HgGeSe in P3m1 by HSE06 -> computed minimum direct energy gap 1.37 eV, computed fundamental gap including spin–orbit effects 0.21 eV, computed smallest same-k valence-to-conduction gap with SOC 1.31 eV
monoclinic AgNI in P2₁/c by r2SCAN+rVV10 -> computed minimum direct energy gap 2.49 eV, computed fundamental gap including spin–orbit effects 2.38 eV
langbeinite-type K₂Zn₂Be₃F₁₂ by HSE06 -> computed minimum direct energy gap 8.31 eV, computed fundamental gap including spin–orbit effects 8.24 eV
orthorhombic LaAlO₃ in Cmcm by HSE06 -> computed minimum direct energy gap 6.08 eV, computed fundamental gap including spin–orbit effects 6.08 eV [lab value: LaAlO3 (perovskite, R-3c): band gap = 5.6 eV; LaAlO3 (rhombohedral perovskite, R-3c): band gap = 5.5 eV (single crystal, 300 K, VUV optical absorption)]
monoclinic C₁₄H₄O₆ in P2₁/c by r2SCAN+rVV10 -> computed minimum direct energy gap 1.91 eV
monoclinic K₃Fe₂(PO₄)₃ in C2/c by r2SCAN+U -> computed minimum direct energy gap 2.64 eV
orthorhombic Sc₂TiO₅ in Cmcm by HSE06 -> computed minimum direct energy gap 5.01 eV, computed fundamental gap including spin–orbit effects 4.92 eV
MoH2Br8 in C2/m by HSE06 -> computed minimum direct energy gap 1.09 eV, computed fundamental gap including spin–orbit effects 0.82 eV, computed smallest same-k valence-to-conduction gap with SOC 0.92 eV
triclinic CuAm₂(SO₄)₂(TeO₃)₂ in P1̄ by r2SCAN -> computed minimum direct energy gap 0.69 eV, computed fundamental gap including spin–orbit effects 0.38 eV
tetragonal Cs₃CdCl₅ in I4/mcm by HSE06 -> computed minimum direct energy gap 4.98 eV, computed fundamental gap including spin–orbit effects 4.95 eV
trigonal Ce₂NiSiI₂ in P3m1 by HSE06 -> computed minimum direct energy gap 0.86 eV
orthorhombic C₇H₅F₂NO₂ in P2₁2₁2₁ by r2SCAN+rVV10 -> computed minimum direct energy gap 4.00 eV
TlIn2NpI6 in R3 by r2SCAN+U -> computed minimum direct energy gap 2.31 eV, computed fundamental gap including spin–orbit effects 2.33 eV
Ba3ZnSb2O9 in P-3m1 by HSE06 -> computed minimum direct energy gap 2.04 eV, computed fundamental gap including spin–orbit effects 1.92 eV, computed smallest same-k valence-to-conduction gap with SOC 2.00 eV
rhombohedral Rb₃VTe₃Se in R3m by HSE06 -> computed minimum direct energy gap 1.50 eV, computed fundamental gap including spin–orbit effects 1.39 eV, computed smallest same-k valence-to-conduction gap with SOC 1.39 eV
zircon-type ScVO₄ in I4₁/amd by HSE06 -> computed minimum direct energy gap 4.16 eV, computed fundamental gap including spin–orbit effects 4.16 eV [lab value: optical gap = 3.49 eV (77 K, lowest band of the luminescence excitation spectrum)]
YTiO3 in Cc by HSE06 -> computed minimum direct energy gap 1.73 eV [lab value: YTiO3 (orthorhombic perovskite, Pnma): band gap = 1.0 eV (Mott gap)]
SrEu2V2O8 in R-3m by HSE06 -> computed minimum direct energy gap 1.73 eV
triclinic CaCr₂(PO₄)₂ in P1̄ by r2SCAN+U -> computed minimum direct energy gap 2.04 eV
trigonal Mn₂GeI₆ in P3̄1m by HSE06 -> computed minimum direct energy gap 3.55 eV, computed fundamental gap including spin–orbit effects 3.24 eV
monoclinic ordered Cs₁.₅Rb₀.₅TlBr₃ in C2/m by r2SCAN+rVV10 -> computed minimum direct energy gap 3.96 eV, computed fundamental gap including spin–orbit effects 3.70 eV
triclinic C₁₂H₁₆FeN₂O₈ in P1̄ by HSE06 -> computed minimum direct energy gap 2.19 eV
hexagonal Na₆BeO₄ in P6₃mc by HSE06 -> computed minimum direct energy gap 3.65 eV, computed fundamental gap including spin–orbit effects 3.64 eV
blödite-type Na₂Mn(SO₄)₂·4H₂O by HSE06 -> computed minimum direct energy gap 5.61 eV